{"formula": "Pt2Se3Te", "sg": "P3m1", "case": "sheet, 2 layers", "xc": "PBE+D3(BJ)", "mean nearest-neighbour (NN) spacing [Å]": 2.566, "vertical distance between the top and bottom atoms [Å]": 17.44, "average interlayer spacing [Å]": 9.803}
{"formula": "orthorhombic GaAlN2", "sg": "Pmn21", "case": "C-for-N substitution (CN) (next to 1 Al and 3 Ga), 1 out of 16", "xc": "DFT (PBE)", "remark": "doubtful: the moment doesn't fit the electron count, so bands are partly filled on this k-mesh", "calculated widest gap in the density of states around E_F [eV]": 2.676, "calculated E_gap (HOMO-LUMO) [eV]": 0.000}
{"formula": "tetragonal Rb2PdAgF6(100) surface", "sg": "I4/mmm", "case": "9.2 Å slab", "xc": "DFT (PBEsol)", "mean nearest-neighbour (NN) spacing [Å]": 2.185, "film thickness t from the outermost nuclear positions [Å]": 8.679, "minimum distance between any two atoms [Å]": 1.941}
{"formula": "monoclinic TaZrS4", "sg": "P2/m", "case": "isolated sheet, 2 layers thick", "xc": "DFT (LDA)", "near-Fermi-level density of states (DOS, window half-width ≈ 0.2 eV) [states/eV per atom]": 0.374}
{"formula": "trigonal VSe2", "sg": "P-3m1", "case": "isolated sheet, 5 layers thick", "xc": "DFT (LDA)", "near-Fermi-level density of states (DOS, window half-width ≈ 0.2 eV) [states/eV per atom]": 0.806}
{"formula": "rhombohedral Li2CdSiGe2", "sg": "R3m", "case": "neutral missing Si atom (VSi), 24 atoms per supercell", "xc": "DFT (PBE)", "mean radial displacement of the defect's first coordination shell (positive outward) [Å]": -0.514}
{"formula": "orthorhombic Co2Cu3", "sg": "Immm", "xc": "DFT (PBE)", "near-Fermi-level density of states (DOS, window half-width ≈ 0.2 eV) [states/eV per atom]": 1.018, "electron spin polarization in an energy window around E_F [%]": -68.16, "largest atomic spin magnetic moment [Bohr magnetons]": 1.636}
{"formula": "rhombohedral Mg2TiGeO6", "sg": "R3", "xc": "rigid-ion Morse (force field)", "atomic volume [Å³/atom]": 10.2}
{"formula": "trigonal CoRhAl(11-20) surface", "sg": "P3m1", "case": "4.0 Å slab", "xc": "AM05", "surface energy [J/m²]": 2.42}
{"formula": "LiAlO2", "sg": "P4/mmm", "xc": "PBE+D3", "atomic volume [Å³/atom]": 7.6, "observed": "LiAlO2 (P41212): volume = 10.52 Å³/atom (diffraction)"}
{"formula": "Na3As-type Na3Sb(0001) surface", "case": "14.2 Å slab", "xc": "DFT (LDA)", "E_vac − E_CBM [eV]": 2.53, "observed": "Na3Sb (P63/mmc): electron affinity = 2.1 eV"}
{"formula": "monoclinic Al4AsPSb2", "sg": "Pm", "xc": "PBE+D3(BJ)", "calculated band gap [eV]": 0.50}